Calculations on the (001) surface of RuRh4 [I4/m] (7.5 Å film) with r²SCAN yield a specific surface energy of 2.84 J/m².
Calculations on tetragonal Ag<sub>2</sub>MgI<sub>4</sub> [I-42m] with HSE yield a theoretical bandgap energy of 3.46 eV.
With r²SCAN, we obtain for tetragonal AlCuSc<sub>2</sub> [P4/mmm] a lattice parameter along the a axis of 3.249 angstrom and a unit-cell parameter c of 6.913 angstrom.
When CaTaN2 (R-3m) is measured, the formation enthalpy is -643.7 kJ/mol (powder, high-temperature oxide melt drop solution calorimetry). Calculations on CaTaN2 [R-3m] with rev-vdW-DF2 (remark: doubtful: it includes the strain energy of another functional's geometry) yield an E<sub>f</sub> of -1.46 eV atom⁻¹.
With GGA-PBEsol, we obtain for a (110)-oriented surface of orthorhombic PtTa [Cmcm] (5.4 Å thick film) a specific surface energy of 2.32 J/m².
With r2SCAN+rVV10, we obtain for a neutral Cu interstitial in ScMnF5 [C2/c] (28-atom cell, from the pure elements) a defect formation enthalpy ΔH<sub>f</sub> of 2.82 eV.
With r²SCAN, we obtain for trigonal Ga<sub>3</sub>BN<sub>3</sub>P [P3m1] an atomic volume of 11.6 Å^3/atom.
With MACE-MPA-0 (machine-learned potential), we obtain for Nb substituting for Ti in Ti2CrCo [Fm-3m] (1 in 16) a substitutional energy of 0.28 eV.
Calculations on a neutral Sn antisite on the Zr site (8-fold site) in hexagonal Sn<sub>3</sub>Zr<sub>5</sub>C [P6<sub>3</sub>/mcm] (36-atom simulation cell) with r²SCAN (remark: doubtful: the average over energy may be far from the value at the Fermi level itself, and can even change the other way) yield a D(E) averaged from about 0.4 eV below to about 0.4 eV above E<sub>F</sub> of 0.466 states/eV per atom.
Calculations on a (010)-oriented surface of orthorhombic BiSc<sub>5</sub>Te<sub>4</sub> [Immm] (11.7 Å thick film) with GGA-PBEsol yield a D(E) averaged from about 0.2 eV below to about 0.2 eV above E<sub>F</sub> of 0.684 states/eV per atom.
Calculations on cubic Ge<sub>5</sub>Sb<sub>3</sub> [Pm-3m] with HSE (remark: doubtful) yield a D(E) averaged from about 0.4 eV below to about 0.4 eV above E<sub>F</sub> of 0.479 states/eV per atom.
With LDA, we obtain for Ca3Zn4 [Immm] a theoretical bandgap energy of 0.00 eV.
Experiment gives BaV2O6 (C222) a formation enthalpy of -2282 kJ/mol (298 K). Calculations on orthorhombic BaV<sub>2</sub>O<sub>6</sub> (barium metavanadate) [C222] with HSE (remark: doubtful: it includes the strain energy of another functional's geometry) yield an E<sub>f</sub> of -2.75 eV atom⁻¹.
Calculations on an I atom occupying a Se lattice site (site 1 of 2) in monoclinic Hf<sub>5</sub>S<sub>6</sub>Se<sub>4</sub> [C2/m] (substituted fraction x = 1/12) with rev-vdW-DF2 (remark: doubtful: it includes the strain energy of another functional's geometry) yield a substitutional energy of 0.25 eV.
With HSE, we obtain for Hf2Ti7MnNb2N12 [Cm] (close pair) a net spin magnetisation per cell of 8.162 μ_B and a largest local spin magnetic moment μ<sub>spin</sub> of 4.144 μ_B.
Calculations on Li substituting for Al (next to 1 C and 3 N) in Al8C3N4 [R-3m] (1 in 24) with GGA-PBEsol yield a substitutional energy of 3.00 eV.